First-principles data

At the GGA-PBEsol level, Al3BN4 [P-43m, no. 215] ((110) biaxial strain, ε = +1%) shows a volume of 9.4 Å³ per atom.
According to optB86b-vdW, chalcopyrite silver gallium selenide (uniaxially strained by +0.8% along [110]) has a calculated minimum direct energy gap of 0.210 eV. As measured, unstrained AgGaSe2 (I-42d) has a band gap of 1.83 eV.
At the PET-OMAD-S (machine-learned potential) level, Y2Tl2SSe3 [P3m1] shows an E_f of -1.41 eV atom⁻¹.
According to GGA-PBEsol, RhTi3 [Pm-3n, no. 223] (same cell size and shape as Ti3Au) has a calculated VBM–CBM gap of 0.00 eV.
According to r²SCAN, Ba2Ag2SeTeH2 [P4mm] (remark: without LO-TO splitting) has an ω_max(Γ) of 811 cm⁻¹.
According to r²SCAN, Al2B3N4As [Imm2, no. 44] has an isotropic aggregate VS of 6.601 km/s and a Debye temperature from elastic wave velocities of 1039 K.
According to DFT-LDA, L21 AlCu2Ti ((001) biaxial strain, ε = -1.6%) has a volume of 12.7 Å³ per atom. When unstrained AlCu2Ti (Fm-3m) is measured, the volume is 13.66 Å³/atom (diffraction).
At the GGA-PBEsol level, ScInCO [P63mc] shows a bulk elastic modulus of 149 GPa.
At the r2SCAN+D3(BJ)-ATM level, SrSi4O9 [P-6c2, no. 188] shows an ε∞ (isotropic average) of 2.682, a static refractive index n(0) averaged over directions of 1.638 and a Δn (ne − no) of -0.014.
At the r2SCAN+rVV10 level, CaRuO4 [I41/a] (+1% biaxial strain in the (001) plane) shows a volume of 12.8 Å³ per atom.
According to r²SCAN, W3Mo5 [C2] (on the lattice of Ta3Mo5) has a room-temperature resistivity of 6.9 uOhm cm.
At the PBEsol+D3 level, MgZn5Se4Te2 [P3m1] shows a volume of 24.8 Å³ per atom.
At the DFT-LDA level, Ni2PdHfGe2 [P4mm, no. 99] shows an E_f of -0.53 eV atom⁻¹.
According to HSE06+D3(BJ), HfSnS4 [R3m, no. 160] has a calculated VBM–CBM gap of 0.92 eV.
According to r2SCAN+D3(BJ), V2S [P4/nmm] has a density of 5.370 g/cm³, an average distance from each atom to its closest neighbor of 2.396 Å, a length of lattice vector a of 3.063 Å, a length of lattice vector c of 8.829 Å and a mean distance between the sulfur site and the 9 closest atoms of 2.684 Å.
At the r²SCAN level, AgLi3Ba4Sb4 [Imm2, no. 44] (remark: doubtful) shows an ε∞ (isotropic average) of 9.261 and a static refractive index n(0) averaged over directions of 3.043.